DFT results

[PBE+rVV10L+U] ilmenite-type MnNiO3 in R-3, biaxially strained by +1.6% in the (0001) plane: highest spin moment of any atom = 3.034 μ_B [experimental value: unstrained MnNiO3 (R-3): ordered moment 2.2 μB (for Mn, neutron diffraction)]
[PBE+D3(BJ)] Sc2F3Br3 in R3: atomic volume = 23 Å³ per atom
[PBE] stannite Cu2MnSnS4 in I-42m, uniaxial strain ε = +1.5% along [100]: unit cell dimension c = 10.85 Å, crystal density = 4.281 g/cm3, average nearest-neighbor distance = 2.353 Å, minimum distance from Sn to its nearest neighbors = 2.482 Å, longest Sn–neighbour distance in the first coordination sphere = 2.482 Å [experimental value: unstrained Cu2MnSnS4 (I-42m): a = 5.518, c = 10.807 Å (polycrystal); unstrained Cu2MnSnS4 (tetragonal, I-42m): density 4.343 g/cm³ (X-ray density)]
[PET-MAD-S 1.6 (machine-learned potential)] SnSi5 in P3m1, on the lattice of GeSi5: bulk elastic modulus = 109 GPa
[PBEsol] zirconium titanium nitride ZrTi2N3 in P-3m1, P3m1 site ordering, fraction of unlike pairs = 17%: near-Fermi-level density of states (DOS, window half-width ≈ 0.4 eV) = 0.371 states/eV per atom, configurational energy relative to the ordered P-3m1 structure containing 33% unlike pairs = 1.225 meV atom⁻¹
[PBE] cobalt palladium silicide CoPd6Si in P4/mmm (remark: doubtful: it includes the strain energy of another functional's geometry): ΔE_f = -0.1 eV per atom
[PBE] dyscrasite (Ag3Sb) in Pmm2, biaxially strained by +1% in the (100) plane: calculated electronic band gap = 0.0 eV [experimental value: unstrained Ag3Sb (phase not stated): band gap 0 eV (metallic, no gap)]
[PBEsol] Ge3C in P-4m2, -1.2% biaxial strain in the (110) plane: atomic volume = 17 Å³ per atom
[HSE06] ordered InTe0.5Se0.5, sheet (remark: doubtful): CBM depth below vacuum = 4.0 eV
[GFN1-xTB (tight binding)] B2NP in P3m1, +3% uniaxial strain along [0001]: minimum optical phonon frequency ω_min at the Γ point (imaginary modes negative) = 274.6 1/cm
[LDA] Ga2AlN2Sb in P3m1: minimum optical phonon frequency ω_min at the Γ point (imaginary modes negative) = 35.55 1/cm
[PBEsol] PdNi in P-3m1, -1% biaxial strain in the (0001) plane: net magnetization = 0.5 μB/atom
[PBEsol] ordered YIn0.5Ga1.5N3 in P31m (remark: doubtful): hole conductivity effective mass (directional harmonic mean) = 3.972 m_0
[PET-OMat-S (machine-learned potential)] PbGeSi10 in Cm: bulk elastic modulus = 75 GPa
[PBE] CoNiGe in P3m1, on the lattice of PdNiGe: average nearest-neighbor distance = 2.468 Å, mean radius of the first coordination shell around the cobalt site = 2.720 Å
[r2SCAN] B2 ScRu in Pm-3m: near-Fermi-level density of states (DOS, window half-width ≈ 0.2 eV) = 0.824 states/eV per atom, average Fermi velocity = 5.662 10⁵ m/s
[LDA] tantalum tungsten sulfide TaWS4, sheet: near-Fermi-level density of states (DOS, window half-width ≈ 0.2 eV) = 0.411 states/eV per atom
[LDA] cubic RbPbBr3: atomic volume = 38 Å³ per atom
[r2SCAN] layered perovskite K2La2Ti3O10: calculated smallest valence-to-conduction band gap at the same k-point = 2.670 eV
[r2SCAN] ordered AlSb0.25As0.75 in P-43m, biaxially strained by +1.5% in the (001) plane (remark: without LO-TO splitting): maximum zone-center phonon frequency (no LO-TO splitting) = 388 1/cm
[r2SCAN] NaNiHf2F11 in C2/m: highest spin moment of any atom = 1.800 μ_B
[PBEsol] B3PSb2 in P3m1, biaxially strained by -1% in the (0001) plane: strain component in the direction normal to (0001) = 0.292 %
[PET-OMat-S (machine-learned potential)] ordered In0.5Ga0.5Sb in P3m1, -3% biaxial strain in (0001), no Poisson relaxation: minimum optical phonon frequency ω_min at the Γ point (imaginary modes negative) = 27.82 1/cm
[r2SCAN] potassium zirconium molybdenum oxide K2ZrMoO6 in P4/mmm, at a pressure of 6 GPa: atomic volume = 13 Å³ per atom